compound, symmetry, system, method, remark, result, lab value
CrNbO₄, "Cmmm, no. 65", fixed VNbO₄ cell, HSE, -, maximum atom-resolved spin moment 2.465 μB, -
SrFeNbO5, C2/c, -, r²SCAN, -, maximum atom-resolved spin moment 3.990 μB, -
Rb₂MnSe₂, "Ibam, no. 72", -, GGA-PBE, -, maximum atom-resolved spin moment 4.238 μB, -
ScBi₂FeO₆, "R3, no. 146", +6.75% shear deformation between [112̄0] and [0001], revPBE, not the ground state, maximum atom-resolved spin moment 3.953 μB, -
Hf₉Mn₄B, "P6₃/mmc, no. 194", -, GGA-PBE, -, maximum atom-resolved spin moment 0.930 μB, -
LiMnC2O6, R-3, -, PBE+U, -, maximum atom-resolved spin moment 4.300 μB, -
Sr2HfRuO6, P4/mmm, -, HSEsol, doubtful, maximum atom-resolved spin moment 1.245 μB, -
AgCrS₂, "R3m, no. 160", under biaxial strain of -1% in the (0001) plane, HSEsol, -, maximum atom-resolved spin moment 2.762 μB, "unstrained AgCrS2 (R3m): ordered moment = 2.66 μB (for Cr, 1.5 K, neutron powder diffraction)"
Bi₂Mn₂Al₂O₉, "Pbam, no. 55", -, r²SCAN, -, maximum atom-resolved spin moment 3.700 μB, -
Ca2LaFeO6, R-3, -3.6% biaxial strain in the (0001) plane, PBE+U, -, maximum atom-resolved spin moment 3.074 μB, -
La₄CrIn, "F4̄3m, no. 216", -, GGA-PBE, -, maximum atom-resolved spin moment 2.990 μB, -
BaSrFeBiO₆, "F4̄3m, no. 216", -, r²SCAN, not the ground state, maximum atom-resolved spin moment 2.657 μB, -
antiperovskite Fe3RhN, Pm-3m, -1% biaxial strain in the (001) plane, GGA-PBE, -, maximum atom-resolved spin moment 2.522 μB; energy difference ΔE with respect to the unstrained lattice 2.491 meV per atom; average in-plane stress (tensile positive) -3.665 GPa, -
EuIr₃Ga₂, "P6/mmm, no. 191", -, PBE+U, -, maximum atom-resolved spin moment 6.680 μB, -
Na₂Ni₂Zn₄O₇, "P4₂/mnm, no. 136", -, r²SCAN, -, maximum atom-resolved spin moment 1.650 μB, -
PbCaFeBiO6, F-43m, -, vdW-DF-cx, -, maximum atom-resolved spin moment 2.387 μB, -
NaAgMnF6, P42nm, -, r²SCAN, -, maximum atom-resolved spin moment 2.940 μB, -
VMoSSe₃, "P3m1, no. 156", -, r²SCAN, -, maximum atom-resolved spin moment 1.085 μB, -
Fe₂IrPd, "P4/mmm, no. 123", "under biaxial strain of +1.6% in the (001) plane, other dimensions fixed", RPBE, -, maximum atom-resolved spin moment 2.936 μB, -
Nb₃VSe₄Te₄, "P3m1, no. 156", under biaxial strain of +1% in the (101̄0) plane, GGA-PBE, -, maximum atom-resolved spin moment 1.144 μB, -
YCuCr₃O₈, "P3m1, no. 156", -, r²SCAN, -, maximum atom-resolved spin moment 2.480 μB, -
MgGd₂Ge₂, "P4/mbm, no. 127", -, PBE+U, -, maximum atom-resolved spin moment 6.940 μB, -
Li₃Co₄NbO₈, "C2/m, no. 12", -, PBE+U, -, maximum atom-resolved spin moment 2.690 μB, -
Li₂IrO₃, "C2/m, no. 12", "uniaxial ε_[001] = +3%, ε_⊥ = 0", vdW-DF-cx, -, maximum atom-resolved spin moment 0.549 μB; energy difference ΔE with respect to the unstrained lattice 2.329 meV per atom; uniaxial normal stress (compression negative) 1.915 GPa, "Li2IrO3 (Fddd): ordered moment = 0.47 μB (for Ir, for a moment that rotates on an ellipse, at 5.6 K, by neutron diffraction, on a powder)"
CsScMn2F10, Pmma, -, PBE+U, -, maximum atom-resolved spin moment 3.950 μB, -
CrN, I4/mmm, -1% uniaxial strain along [001], r2SCAN+rVV10, -, maximum atom-resolved spin moment 2.517 μB, "unstrained CrN (orthorhombic antiferromagnetic, Pnma): ordered moment = 2.36 μB (for Cr, neutron diffraction)"
MnS, "R3̄m, no. 166", -, GGA-PBEsol, -, maximum atom-resolved spin moment 4.040 μB, "MnS (α, Fm-3m): ordered moment = 5 μB (for Mn, 4.2 K)"
Li₂MnSnS₄, "I4̄2m, no. 121", -, GGA-PBE, -, maximum atom-resolved spin moment 4.156 μB, -
Ni₃WO₆, "R3, no. 146", -, PBE+U, -, maximum atom-resolved spin moment 1.776 μB, -
SrLaMn₄O₇, "P2₁, no. 4", -, PBE+U, -, maximum atom-resolved spin moment 4.500 μB, -
NiCr₂P₂O₁₀, "P2₁/c, no. 14", -, r²SCAN, -, maximum atom-resolved spin moment 2.280 μB, -
Rb₃PdVO₄, "Cmcm, no. 63", -, PBE+U, -, maximum atom-resolved spin moment 1.750 μB, -